Simulation summary

When In$_2$GaP$_3$ (P1) is calculated with HSE06@PBE, the computed band gap is 1.58 eV.
We ran r²SCAN+D4 on ordered Mg$_{0.75}$Cd$_{0.25}$O (Pm$\bar{3}$m) and found that its computed band gap is 1.82 eV.
We ran HSE on the (001) face of rock salt AgCl (11.2 Å film) and found that its computed band gap is 2.63 eV. As measured, bulk AgCl (Fm-3m) has a band gap of 3.25 eV (0 K, indirect).
We ran optB86b-vdW on a sheet of InGaSSe (R3m) (2 layers) and found that its computed band gap is 1.20 eV.
When Pt$_3$Si$_2$ (Cmcm) is calculated with r²SCAN, the computed band gap is 0.00 eV.
When the (001) face of RuNiGe$_2$ (P2$_1$/m) (18.9 Å film) is calculated with GGA-PBEsol, the computed band gap is 0.00 eV.
When Sn$_3$PtSe$_2$S$_6$ (R$\bar{3}$m) is calculated with WC, the computed band gap is 0.53 eV.
We ran GGA-PBE on the (010) surface of M'-YTaO4 (P2/c) (5.4 Å film) and found that its computed band gap is 4.73 eV. Experiment gives bulk YTaO4 (P2/c) a band gap of 5.1 eV (powder, absorption edge and luminescence excitation).
We ran LDA on the (010) face of TiNb$_2$CN$_2$ (Imm2) (8.7 Å film) and found that its computed band gap is 0.00 eV.
We ran GGA-PBE on Sn$_3$ZnO$_4$ (Cmmm) and found that its computed band gap is 0.00 eV.
We ran optB88-vdW on Ti$_3$InN (Pm$\bar{3}$m) and found that its computed band gap is 0.00 eV.
We ran HSE06@PBE on the (010) face of Sn$_2$Ge$_4$Se$_3$Te$_3$ (Cm) (12.5 Å film) and found that its computed band gap is 0.83 eV.
When a sheet of molybdomenite (PbSeO$_3$) (3 layers) is calculated with HSE06@PBE, the computed band gap is 4.06 eV. In experiments on bulk PbSeO3 (P21/m), the band gap is 3.17 eV.
We ran GGA-PBE on a (110) film of InSb (about 9 Å thick) and found that its computed band gap is 0.75 eV.
When the (111) face of vacancy-ordered double perovskite Cs$_2$SnBr$_6$ (Fm$\bar{3}$m) (18.7 Å film) is calculated with HSE06@PBE, the computed band gap is 2.53 eV.
When the (110) face of AgCuAl$_2$ (Pmmm) (8.2 Å film) is calculated with GGA-PBEsol, the computed band gap is 0.00 eV.
When a (0001) film of AlN (about 15 Å thick, with Sc for the outermost Al) is calculated with GGA-PBEsol, the computed band gap is 2.55 eV.
When Si$_2$GeN$_4$ (P2$_1$/m) is calculated with LDA, the computed band gap is 3.80 eV.
We ran GGA-PBEsol on the (010) face of ZrP$_2$ (Pnma) (7.0 Å film) and found that its computed band gap is 0.00 eV.
When antifluorite Mg2Ge (Fm-3m) is calculated with GGA-PBE, the computed band gap is 0.15 eV. In experiments on it, the band gap is 0.55 eV (cubic).
We ran B3LYP on antifluorite K$_2$Se (Fm$\bar{3}$m) and found that its computed band gap is 3.36 eV.
When a sheet of H$_4$MgMnO$_4$ is calculated with HSE (remark: not the ground state), the computed band gap is 1.90 eV.
When Li$_5$PCl$_2$ (P2/m) is calculated with HSE06@PBE, the computed band gap is 2.39 eV.
When the (110) face of chalcopyrite AgGaS$_2$ (6.0 Å film) is calculated with HSE06@PBE, the computed band gap is 2.84 eV. In experiments on bulk AgGaS2 (I-42d), the band gap is 2.7 eV.